Compound  Space group  System  Method  Remark  Result  measured
Ti2Mo2C3N  R-3m  on the lattice of Ti2Cr2C3N  HSE06  -  density of states within about 0.2 eV of the Fermi level 0.214 states/eV per atom  -
HfGeSi2O8  P3  +1.6% biaxial strain in the (0001) plane  TPSS  -  volume 20 Å³ per atom  -
YNi4InAl2  R-3m  -  optB88-vdW  -  density of states within about 0.2 eV of the Fermi level 0.582 states/eV per atom  -
cubic CaCu3O4  Pm-3n, No. 223  -  PBEsol+DMFT  -  largest lasting moment of a d shell in the paramagnet 0.807 μB; largest instantaneous moment of a d shell 0.928 μB  -
trigonal MoS2SnTe2  P-3m1, No. 164  constrained to the ZrSnS2Te2 lattice  r2SCAN+rVV10  -  spin polarisation near the Fermi level 54.64 %; largest spin moment on one atom 2.109 μB  -
tetragonal CoPt3  I4/mmm, No. 139  -  r2SCAN  -  bulk modulus 243 GPa  -
hexagonal Bi5Hf3In  P6/mmm, No. 191  -  HSE06  -  theoretical band gap 0.0 eV  -
hexagonal Cl3Np  P6_3/m, No. 176  -  HSE06  -  theoretical band gap 3.1 eV  -
orthorhombic HgLi2S2Se2Si  Fmm2, No. 42  -  LDA  -  lowest optical phonon at the zone centre (negative if imaginary) 40.89 cm⁻¹  -
orthorhombic AlMo5Ti  Fmm2, No. 42  under an applied pressure of 6 GPa  PET-OMAD-S (machine-learned potential)  -  volume 15 Å³ per atom  -
CrRhNi2  F222  -2.4% biaxial strain in the (001) plane  PBEsol  doubtful: it relaxed to a cell whose proportions differ from the given one's by over 8%  density of states within about 0.4 eV of the Fermi level 1.187 states/eV per atom; largest spin moment on one atom 1.305 μB; mean in-plane stress, positive in tension -9.693 GPa  -
MoOBr4  I4  -  HSE06  -  theoretical smallest direct gap 1.231 eV  -
trigonal AcCoO6Ru  P312, No. 149  -  PET-OMat-S (machine-learned potential)  -  volume 13 Å³ per atom  -
rhombohedral Ag8In3Sn  R3m, No. 160  -  PET-OMat-S (machine-learned potential)  -  volume 21 Å³ per atom  -
monoclinic S4Sn3Te4Ti  C2, No. 5  +1.5% biaxial strain parallel to (100), zero out-of-plane strain  PBEsol  -  density of states within about 0.4 eV of the Fermi level 0.422 states/eV per atom; energy relative to the unstrained cell 2.332 meV/atom; mean in-plane stress, positive in tension 0.948 GPa  -
trigonal GaIn2La3  P-3m1, No. 164  (11-20)-plane biaxial strain: -0.8%  mBEEF  -  theoretical band gap 0.0 eV  -
hexagonal RuSiZr  P-62m, No. 189  +3% uniaxial deformation along [11-20]  r2SCAN  -  volume 16 Å³ per atom  unstrained RuSiZr (P-62m): volume = 15.78 Å³/atom (diffraction)
rhombohedral Co3NiS6  R-3, No. 148  -  BEEF-vdW  -  density of states within about 0.2 eV of the Fermi level 0.582 states/eV per atom  -
tetragonal Ba2GePt4Sb3  P-4m2, No. 115  (110)-plane biaxial strain: +2.4%  OFR2  doubtful  density of states within about 0.2 eV of the Fermi level 0.590 states/eV per atom  -
tetragonal MgP2Pb  I-42d, No. 122  +2.4% uniaxial deformation along [001]  GLLB-SC  -  theoretical band gap 1.2 eV  -
monoclinic Mo2Te6Ti  C2/m, No. 12  -  HSE06  -  theoretical band gap 0.0 eV  -
orthorhombic Ga4InP4Sb  Imm2, No. 44  -  PET-MAD-S 1.6+D3(BJ) (machine-learned potential)  -  elastic Debye temperature 341.9 K  -
tetragonal Cr3Re4  I4/mmm, No. 139  -  r2SCAN+rVV10  -  density of states within about 0.2 eV of the Fermi level 0.948 states/eV per atom  -
orthorhombic Ag2GeSSe2  Cmc2_1, No. 36  (001)-plane biaxial strain: +1.2%  PBEsol  doubtful: the gap is so narrow that the bands may be crossed or inverted  theoretical smallest direct gap 0.218 eV  -